Computed values

r²SCAN+rVV10 predicts that Ba11SnSiAs8 [Iba2] has an E_f of -1.2 eV per atom. rev-vdW-DF2 gives As2S2Sn [R-3m, rhombohedral] an E_f of -0.3 eV per atom. vdW-DF-cx predicts that Te4Y3 [R-3m, rhombohedral] has an E_f of -1.4 eV per atom. r2SCAN predicts that CaOs3PdSb12 [R-3, rhombohedral] has an E_f of -0.3 eV per atom. r2SCAN gives CsGaP2 [P21/c, monoclinic] an E_f of -0.6 eV per atom. r2SCAN gives N3TaZr [R-3, rhombohedral] an E_f of -1.5 eV per atom. HSE06 gives InLi3P2 [Cmce, orthorhombic] an E_f of -0.7 eV per atom. r²SCAN+rVV10 predicts that SiTc4Y [Cmcm, orthorhombic] has an E_f of -0.3 eV per atom. HSE06 gives Ga2O5Pb [C2/c, monoclinic] an E_f of -1.4 eV per atom. r2SCAN predicts that KS3U [Pnma, orthorhombic] has an E_f of -1.6 eV per atom. r2SCAN gives In3Ti [I4/mmm, tetragonal] an E_f of -0.1 eV per atom. r²SCAN+rVV10 gives CaIn3N4 [P-43m] an E_f of -0.1 eV per atom. r²SCANh gives AsGaSi [P41212, tetragonal] an E_f of -0.2 eV per atom. HSE06 gives AgAlBeMgTe4 [I-4, tetragonal] an E_f of -0.6 eV per atom. r2SCAN predicts that BaMg2N4W [P3121, trigonal] has an E_f of -1.1 eV per atom. r2SCAN predicts that N2ScZr [P4/mmm, tetragonal] has an E_f of -2.1 eV per atom. HSE06 gives low-temperature 2H-BaMnO3 an E_f of -2.3 eV per atom. HSE06 predicts that cubic La2O3 [Ia-3, cubic] has an E_f of -3.5 eV per atom. Experiment gives La2O3 (P-3m1) a formation enthalpy of -3.72 eV/atom (298 K, thermochemical tables). HSE06 predicts that KMg2S4Y [R-3m, rhombohedral] has an E_f of -1.8 eV per atom. r²SCAN+rVV10 predicts that CsDySb2Te5 [Pnma, orthorhombic] has an E_f of -0.8 eV per atom. PBEsol gives Y2ScRu2 [C2/c] an E_f of -0.3 eV per atom. r2SCAN predicts that BiCHf2 [R-3m, rhombohedral] has an E_f of -0.6 eV per atom. r2SCAN predicts that HfN5Sc4 [I4/m, tetragonal] has an E_f of -2.2 eV per atom. HSE06+D3 gives GeHP [R3m, rhombohedral] an E_f of 0.1 eV per atom.